Compound & Symmetry & Case & measured & Theory & Remark & Result \\
\hline
CaZnGe & P$\bar{6}$m2, #187 & (11$\bar{2}$0) slab, t$_{film}$ = 6.3 Å & - & DFT-PBEsol & - & vacuum work function 4.1 eV \\
In$_{2}$Sn & C2/m, #12 & (001) slab, t$_{film}$ = 13.0 Å & - & DFT-PBEsol & - & calculated bandgap energy 0.0 eV \\
CoPtNi$_{3}$ & I4mm, #107 & (110) slab, t$_{film}$ = 7.3 Å & - & DFT (r2SCAN) & doubtful: it includes the strain energy of another functional's geometry & surface formation energy 2.2 J/m2 \\
Y$_{2}$Cu$_{2}$Ga & Immm, #71 & (100) slab, t$_{film}$ = 4.1 Å & - & DFT-PBEsol & - & DOS near E$_{F}$ (about ±0.2 eV) 0.818 states/eV per atom \\
TaWCo$_{4}$ & P$\bar{3}$m1, #164 & - & - & PBEsol+SOC & - & DOS near E$_{F}$ (about ±0.4 eV) 1.462 states/eV per atom \\
Zr$_{3}$Al$_{2}$O & P4$_{1}$32, #213 & (001) slab, t$_{film}$ = 3.7 Å & - & DFT-PBEsol & - & surface formation energy 2.1 J/m2 \\
YIr$_{2}$O$_{6}$ & - & (11$\bar{2}$0) surface slab, about 10 Å thick, orientation given in the ordered crystal's axes, with carbon in place of the outermost oxygen & - & DFT (r2SCAN) & - & DOS near E$_{F}$ (about ±0.2 eV) 0.394 states/eV per atom \\
Ti$_{3}$InN$_{2}$ & P6$_{3}$/mmc, #194 & neutral H at an interstitial site, simulation box of 48 atoms & - & DFT (LDA) & - & DOS near E$_{F}$ (about ±0.4 eV) 0.506 states/eV per atom \\
ZrSSe & Pnma, #62 & (010) slab, t$_{film}$ = 7.7 Å & - & PET-MAD-S 1.6 (machine-learned potential) & - & surface formation energy 0.8 J/m2 \\
K2NaRhF6 & Fm-3m & (110) surface, 11.8 Å film & - & hybrid DFT (HSE06) & - & surface formation energy 0.4 J/m2 \\
alpha-iron disilicide & - & As incorporated on the Si sublattice, 1/16 substitution & - & HISS & doubtful & total magnetic moment per cell 4.29 μ_B \\
Sc$_{5}$Pd$_{2}$Au & I4/mcm, #140 & neutral Pd antisite on the Sc site (12-fold site), 32-atom cell, μ$_{i}$ = μ$_{i}$(pure element) & - & DFT (r2SCAN) & - & E$_{f}$ -0.3 eV \\
MgTi$_{2}$Ga$_{2}$ & P4/mbm, #127 & - & - & DFT (r2SCAN) & - & DOS near E$_{F}$ (about ±0.2 eV) 0.573 states/eV per atom \\
TiVGe & I4/mmm, #139 & (001) slab, t$_{film}$ = 6.9 Å & - & DFT (r2SCAN) & - & DOS near E$_{F}$ (about ±0.2 eV) 0.782 states/eV per atom \\
Ag4TeO5 & I4/m & (001) surface, 7.8 Å film & - & DFT (r2SCAN) & - & E$_{vac}$ − E$_{VBM}$ 5.8 eV \\
KCeSiS$_{4}$ & P2$_{1}$, #4 & P incorporated on the S sublattice (site 2 of 4), 12.5% P-doped & undoped KCeSiS4 (P21): band gap 2.68 eV (powder, diffuse reflectance) & PBEsol+SOC & doubtful: the moment doesn't fit the electron count, so bands are partly filled on this k-mesh & calculated widest band gap in the vicinity of the Fermi level 0.582 eV; calculated electronic gap between occupied and empty levels 0.000 eV \\
Sr$_{2}$ZnGa$_{3}$Al$_{4}$ & P$\bar{4}$m2, #115 & neutral Ga antisite on the Al site (site 1 of 3), 40-atom cell, μ$_{i}$ = μ$_{i}$(pure element) & - & hybrid DFT (HSE06) & doubtful: it includes the strain energy of another functional's geometry & E$_{f}$ -0.1 eV \\
ordered In$_{0.75}$Al$_{0.25}$P$_{0.5}$Sb$_{0.5}$ & Amm2, #38 & neutral P antisite on the Sb site (next to 2 Al and 2 In), 32-atom cell, μ$_{i}$ = μ$_{i}$(pure element) & - & AM05 & doubtful: it includes the strain energy of another functional's geometry & E$_{f}$ -0.2 eV \\
chalcopyrite magnesium silicon phosphide & - & Mo incorporated on the Si sublattice, 1/16 substitution & - & TM & - & total magnetic moment per cell 2.001 μ_B; largest local magnetic moment (spin contribution) 1.343 μ_B \\
Sr$_{2}$SI$_{2}$ & C2/m, #12 & - & - & rVV10 & - & average volume per atom 37 Å³/atom \\
Li$_{3}$YAs$_{2}$ & P$\bar{3}$m1, #164 & (10$\bar{1}$0) slab, t$_{film}$ = 10.9 Å & - & DFT-PBEsol & - & E$_{vac}$ − E$_{VBM}$ 3.8 eV \\
L12 VPd$_{3}$ & - & Pb incorporated on the vanadium sublattice, 25% Pb-doped & - & DFT-PBEsol & not the ground state & DOS near E$_{F}$ (about ±0.4 eV) 0.883 states/eV per atom; DOS spin polarization near E$_{F}$ 61.68 %; total magnetic moment per cell 3.326 μ_B; largest local magnetic moment (spin contribution) 1.175 μ_B \\
Sr$_{2}$RuRhGe$_{2}$ & P$\bar{4}$m2, #115 & neutral missing Sr atom, 24-atom cell, μ$_{i}$ = μ$_{i}$(pure element) & - & hybrid DFT (HSE06) & doubtful: it includes the strain energy of another functional's geometry & E$_{f}$ 1.8 eV \\
ordered Cd$_{0.75}$Zn$_{0.25}$O & Pmn2$_{1}$, #31 & Bi incorporated on the Cd sublattice (site 1 of 2), 1/12 substitution & - & DFT (r2SCAN) & - & lattice parameter a 7.158 Å; b-axis lattice constant 6.115 Å; c-axis lattice parameter 5.581 Å; doped-site bond distance d$_{avg}$, averaged over the 4 nearest neighbours 2.246 Å; relative change in mean atomic volume 1.662 % \\
Mo$_{3}$VS$_{3}$Te$_{5}$ & P1, #1 & Ta incorporated on the Mo sublattice (site 1 of 3), 1/6 substitution & - & DFT (LDA) & - & DOS near E$_{F}$ (about ±0.4 eV) 0.485 states/eV per atom \\
ZrSe$_{2}$Br$_{2}$ & C2/m, #12 & Cl incorporated on the Br sublattice, 1/12 substitution & - & HSE06+D3 & - & lattice parameter a 6.753 Å; b-axis lattice constant 12.42 Å; c-axis lattice parameter 7.190 Å; doped-site bond distance d$_{avg}$, averaged over the 2 nearest neighbours 2.617 Å; relative change in mean atomic volume -0.739 % \\
MgSc$_{2}$InN & P4/mmm, #123 & - & - & BEEF-vdW & - & DOS near E$_{F}$ (about ±0.4 eV) 0.265 states/eV per atom \\
YInSe$_{3}$ & R3c, #161 & - & - & hybrid DFT (HSE06) & - & calculated bandgap energy 1.9 eV \\
ordered Mg$_{0.25}$Cd$_{0.25}$Zn$_{0.5}$Se & P3m1, #156 & neutral Mg antisite on the Cd site, simulation box of 32 atoms & - & hybrid DFT (HSE06) & - & mean outward relaxation of the nearest neighbours around the defect -0.066 Å; largest host-atom relaxation distance 0.084 Å \\
BaCuBi & P$\bar{6}$m2, #187 & (11$\bar{2}$0) slab, t$_{film}$ = 9.3 Å & - & hybrid DFT (HSE06) & doubtful: it includes the strain energy of another functional's geometry & surface formation energy 0.6 J/m2 \\
Sr$_{4}$Ag & Pm$\bar{3}$m, #221 & - & - & r2SCAN+D4 & - & DOS near E$_{F}$ (about ±0.4 eV) 1.013 states/eV per atom \\
ordered Hf$_{0.5}$Zr$_{0.5}$N & C2/m, #12 & - & - & SevenNet-0 (machine-learned potential) & without LO-TO splitting & ω$_{max}$(Γ) 625 cm⁻¹ \\